Computed values

## L12 Pt3Ag in Pm-3m, +1.6% uniaxial strain along [001]
LDA results
average volume per atom: 15.0 Å3/atom
expt.: unstrained Pt3Ag (Pm-3m): volume 14.83 Å³/atom (diffraction)

## InGa3NAs3 in Cm
r2SCAN results
average volume per atom: 20.8 Å3/atom

## famatinite Cu3SbS4
SevenNet-l3i5 (machine-learned potential) results
average volume per atom: 19.8 Å3/atom
expt.: volume 19.49 Å³/atom (diffraction)

## LaLuS2 in R-3m
HSE06 results
average volume per atom: 22.2 Å3/atom